Simulation summary

At the optB86b-vdW level, cotunnite-type calcium hydride shows a cell parameter a of 5.844 Å, a cell length b of 3.539 Å and a cell length c of 6.731 Å. Experimentally, it has a = 5.97, b = 3.602, c = 6.834 Å (150 K, diffraction, on the paper's own axes).
According to r2SCAN-L, 1T-titanium diselenide (remark: the same as without the splitting, since it is a metal in r²SCAN-L) has a frequency of the highest optical mode at Γ with LO–TO splitting of 292 cm^-1.